First-principles data

[PBEsol] cubic Y2CuAu in Fm-3m, cubic (remark: without LO-TO splitting): highest zone-center phonon = 164 cm-1
[LDA] triclinic InBr2I in P-1, triclinic, at 2 GPa (remark: without LO-TO splitting): highest zone-center phonon = 246 cm-1
[r2SCAN] tetragonal magnesium selenide in P42/mnm, tetragonal, -0.8% biaxial strain in the (100) plane (remark: without LO-TO splitting): highest zone-center phonon = 320 cm-1
[r2SCAN] cubic CrSn4 in Im-3m, cubic, on the lattice of CrAl4 (remark: without LO-TO splitting): highest zone-center phonon = 433 cm-1
[r2SCAN] B-V2O5 in C2/c, +3% shear strain between [001] and [010] (remark: without LO-TO splitting): highest zone-center phonon = 971 cm-1 [measured: unstrained V2O5 (layered V2O5 (PDF 41-1426), Pmmn): highest zone-centre phonon 996 cm⁻¹ (powder, operando Raman spectroscopy)]
[PBEsol] thortveitite (Sc2Si2O7) in C2/m, +2.4% biaxial strain in the (001) plane (remark: without LO-TO splitting): highest zone-center phonon = 1099 cm-1
[PBEsol] orthorhombic NaTlSeTe in I212121, orthorhombic (remark: without LO-TO splitting): highest zone-center phonon = 184 cm-1
[optB88-vdW] orthorhombic IrPtCuAl in Pmmm, orthorhombic (remark: without LO-TO splitting): highest zone-center phonon = 293 cm-1
[PET-OMat-S (machine-learned potential)] XA-type Fe2CoSi, -0.75% biaxial strain in the (001) plane (remark: without LO-TO splitting): highest zone-center phonon = 323 cm-1
[PET-OMat-S (machine-learned potential)] hexagonal KBC in P-6m2, hexagonal (remark: without LO-TO splitting): highest zone-center phonon = 871 cm-1
[MACE-MPA-0 (machine-learned potential)] cubic Ba2IrZnO6 in Fm-3m, cubic, at 6 GPa (remark: not the ground state; without LO-TO splitting): highest zone-center phonon = 694 cm-1
[r2SCAN] orthorhombic B3P2Sb in Imm2, orthorhombic, at 2 GPa (remark: without LO-TO splitting): highest zone-center phonon = 804 cm-1